Simulation summary

zincblende CdS (F-43m) by rSCAN (remark: doubtful: it includes the strain energy of another functional's geometry) → ΔE_f -0.79 eV per atom; vs lab value: formation enthalpy = -148 kJ/mol (give or take 0.022, at 298 K, by oxide melt solution calorimetry)